CuNbO5C (P1, No. 1) by r2SCAN+rVV10 -> formation energy -1.85 eV per atom
Fe9Mn3O16 (P2, No. 3) by r2SCAN+U -> formation energy -1.77 eV per atom
Cu3VP2 (Cm, No. 8) by r2SCAN+rVV10 -> formation energy -0.29 eV per atom
MoV2Se6 (P6_3/mmc, No. 194) by r2SCAN+rVV10 -> formation energy -0.81 eV per atom
ZrAs2Se5 (C2, No. 5) by r2SCAN+rVV10 -> formation energy -0.62 eV per atom
AuGe2BO6 (P1), no spin by r2SCAN -> formation energy -1.64 eV per atom
RuNb2MgSe6 (C2/m, No. 12) by r2SCAN -> formation energy -0.91 eV per atom
W2SnSe6 (C2/m, No. 12) by r2SCAN+rVV10 -> formation energy -0.45 eV per atom
Ni2BaSiO6 (P-6m2, No. 187) by r2SCAN+U -> formation energy -2.12 eV per atom
Sb2SiS5 (P-1, No. 2) by r2SCAN+rVV10 -> formation energy -0.43 eV per atom
VCoRhSn (F-43m) by r2SCAN -> formation energy -0.26 eV per atom
Pd6MnLa (Fm-3m, No. 225) by r2SCAN -> formation energy -0.56 eV per atom
Ni9ZrHf2 (P6_3/mmc, No. 194) by r2SCAN -> formation energy -0.47 eV per atom
CoMgGe (Pnma, No. 62) by r2SCAN -> formation energy -0.20 eV per atom
Sn2CaSe4F2 (P-3m1, No. 164) by r2SCAN -> formation energy -1.61 eV per atom
TaAu2F3 (R-3m, No. 166) by r2SCAN -> formation energy -1.73 eV per atom
ZnRhW2 (P4/mmm, No. 123) by r2SCAN -> formation energy -0.18 eV per atom
In3SbS4 (R-3m) by r2SCAN+rVV10 -> formation energy -0.45 eV per atom
NaSbO(O2) (C2/m) by r2SCAN -> formation energy -1.09 eV per atom
Al3YS6 (P2_1/c, No. 14) by r2SCAN+rVV10 -> formation energy -1.55 eV per atom
ScFe3O6 (R-3, No. 148) by HSE06 -> formation energy -2.22 eV per atom
MgC (P2_1/m, No. 11) by r2SCAN+rVV10 -> formation energy 0.05 eV per atom
Be32V2Ta7Mg2C26 (P4/mmm, No. 123) by PBEsol -> formation energy -0.32 eV per atom
VMgO2 (R-3m, No. 166) by r2SCAN+U -> formation energy -2.59 eV per atom
CsO4Cl (I4/mmm, No. 139) by r2SCAN -> formation energy -0.73 eV per atom; vs measured: CsO4Cl (Pnma): formation enthalpy = -443.1 kJ/mol, or -0.7654 eV/atom (298.15 K, evaluated thermochemical table)
CrHf3N3 (P4/mmm) by r2SCAN -> formation energy -1.61 eV per atom
Y4B (Pmma, No. 51) by r2SCAN -> formation energy -0.16 eV per atom
Ir2BaO5 (P-1, No. 2) by r2SCAN -> formation energy -1.42 eV per atom
Sr2TiReO6 (P4/mcc) by r2SCAN -> formation energy -2.90 eV per atom
AlZn2Ni (P4/mmm, No. 123) by r2SCAN -> formation energy -0.23 eV per atom
Ca3AlSb3 (Pnma) by r2SCAN -> formation energy -1.02 eV per atom
RuB3 (P-3m1, No. 164) by r2SCAN -> formation energy -0.19 eV per atom